Se2 Te2 V1 W1 (P-6m2, #187); rVV10; volume 23.8 Å³/atom
Sn3Ge2Si3 (P3m1), at 0.5 GPa; PET-OMat-S (machine-learned potential); volume 26.5 Å³/atom
Cd1 Pb3 S2 Se2 (R3m, #160); PET-MAD-S 1.6 (machine-learned potential); volume 26.3 Å³/atom
Sn4Zn2S3Se3 (P3m1); DFT-LDA; volume 27.8 Å³/atom
Al2 Mg1 S4 (P-42m, #111); r²SCAN; volume 21.8 Å³/atom [experimental value: Al2 Mg1 S4 (Pnma): volume = 19.10 Å³/atom (diffraction)]
Al3 As1 P1 Sb1 (Cm, #8); r²SCAN; volume 24.0 Å³/atom
Fe4 Sn3 (I4/mmm, #139); GGA-PBEsol; volume 16.2 Å³/atom
Au2 Cd2 Mg1 Y1 (P-3m1, #164); GGA-PBEsol; volume 20.6 Å³/atom
I4 Mg1 Rb2 (I4/mmm, #139); PET-MAD-S 1.6 (machine-learned potential); volume 44.0 Å³/atom
Ag1 Al1 Zr1 (P-6m2, #187), [0001] axis strained uniaxially by -1.5%; BLYP; volume 19.7 Å³/atom
Be4 O7 S1 (F-43m, #216); GGA-PBEsol; volume 7.9 Å³/atom
Sr2CaSSe2 (C2/c); GGA-PBEsol; volume 27.2 Å³/atom